First-principles data

We ran r2SCAN on TiW7 (P4/mmm) and found that its enthalpy of formation is -0.07 eV/atom.
When MgNi4Ga3 (R-3m) is calculated with r2SCAN, the enthalpy of formation is -0.35 eV/atom.
We ran r2SCAN on ScZr3Sb2 (I4mm) and found that its enthalpy of formation is -0.79 eV/atom.
We ran r2SCAN on Zr2Si (I4/mcm) and found that its enthalpy of formation is -0.83 eV/atom. Experiment gives Zr2Si (I4/mcm) a formation enthalpy of -210 kJ/mol, or -0.724 eV/atom (298 K).
When Sc4GaN3 (P6_3/mmc) is calculated with r2SCAN, the enthalpy of formation is -1.78 eV/atom.
We ran r2SCAN on ScAlCO (R-3m) and found that its enthalpy of formation is -1.92 eV/atom.
When Zn2SnS4 (I-4) is calculated with r2SCAN, the enthalpy of formation is -0.73 eV/atom.
We ran r2SCAN on LiSnSe2 (P-1) and found that its enthalpy of formation is -0.74 eV/atom.
When Hf5VC3 (C2/m) is calculated with r2SCAN, the enthalpy of formation is -0.61 eV/atom.
When Ba2TiS4 (Pnma) is calculated with r2SCAN, the enthalpy of formation is -2.13 eV/atom.
When Be2Ge2AsP3 (C2) is calculated with r2SCAN, the enthalpy of formation is -0.31 eV/atom.
We ran r2SCAN on NiAs-type TiSb and found that its enthalpy of formation is -0.57 eV/atom. In experiments on it, the formation enthalpy is -126.6 kJ/mol (powder, 298 K, high-temperature direct synthesis calorimetry).